Calculated properties

We ran DFT (r2SCAN) on alpha-V2O5 (Pmmn) (+3% uniaxial strain along [010]) and found that its lowest optical-branch frequency at the BZ center (negative for an imaginary mode) is 69.92 cm⁻¹.
When monoclinic dicopper tin trisulfide (at 6 GPa) is calculated with hybrid DFT (HSE06), the cell volume per atom is 18.9 Å³/atom. In the lab, Cu2SnS3 (Cc) at ambient pressure shows a volume of 20.06 Å³/atom (293 K, diffraction).
When ordered Hg0.5Zn0.5S (Cm) is calculated with BEEF-vdW, the formation enthalpy is -0.45 eV/atom.
We ran DFT (r2SCAN) on Hf2Ti2C3 (I4/mmm) (on the lattice of Hf2Mo2C3) and found that its electron-phonon resistivity at 300 K is 50.4 μΩ-cm.
We ran SCAN on W2IrPt (I4/mmm) and found that its calculated bandgap is 0.00 eV.
We ran DFT-PBEsol on ferruccite (sodium fluoborate) (Cmcm) (at 3 GPa) and found that its cell volume per atom is 11.0 Å³/atom. In experiments on NaBF4 (Cmcm) at ambient pressure, the volume is 12.11 Å³/atom (diffraction).
We ran DFT-PBEsol on Ti3Nb2Zn (Cmmm) and found that its bulk modulus K is 133 GPa.
When CdHgS2 (P-4m2) (at 8 GPa) is calculated with hybrid DFT (HSE06), the calculated bandgap is 1.34 eV.